PBEsol predicts that a neutral monovacancy in ruthenium metal (36-site supercell, all Δμ = 0 relative to the elemental phases) has an energy of formation of 3.07 eV.

HSE06 gives the (11-20) surface of NaBiS2 in R-3m (4.0 Å film) an EA of 2.30 eV.

PET-OMat-S (machine-learned potential) predicts that a (11-20)-oriented surface of CuTaO3 in R-3c (5.2 Å thick) has a surface energy per unit area of 0.69 J/m².

PET-MAD-S 1.6 (machine-learned potential) predicts that Al2CS in R3m (remark: without LO-TO splitting) has a highest phonon wavenumber at q = 0 (without LO–TO splitting) of 742 cm⁻¹.

Experiment gives NiO (Fm-3m) a volume of 9.12 Å³/atom (diffraction). PET-OMat-S (machine-learned potential) gives rock-salt nickel(II) oxide (remark: not the ground state) a mean atomic volume of 9.4 Å³/atom.

PET-OMat-S (machine-learned potential) predicts that Li4CaMgSi2 in R3m (remark: without LO-TO splitting) has a highest phonon wavenumber at q = 0 (without LO–TO splitting) of 409 cm⁻¹.

PBE predicts that a (100)-oriented surface of tetragonal BaNi2As2 in I4/mmm (6.2 Å thick) has a mean nearest-neighbour distance of 2.526 Å, a z_max − z_min of the slab's atomic positions of 4.647 Å and a minimum nearest-neighbour distance of 2.274 Å.

revPBE gives a (001)-oriented surface of rutile hafnia in P4_2/mnm (6.4 Å thick) a surface energy per unit area of 1.38 J/m².

SevenNet-0 (machine-learned potential) gives K2BiSbF12 in Cmmm a maximum zone-centre vibrational frequency of the computational cell of 621.1 cm⁻¹ and an alloy formation enthalpy from the P42/mcm parent compounds KBiF6 and KSbF6 of 0.764 meV/atom.

HSE06 gives the (11-20) surface of MgHg2S2Se in P3m1 (6.3 Å film) an IP of 6.18 eV.

r²SCAN+D3(BJ) gives a neutral Ge vacancy in K2GeAs2 in Ibam (30-atom cell, from the pure elements) (remark: doubtful: it includes the strain energy of another functional's geometry) an energy of formation of 3.36 eV.

rev-vdW-DF2 predicts that Ge2SSe in P21/m has an average interlayer distance d of 5.375 Å.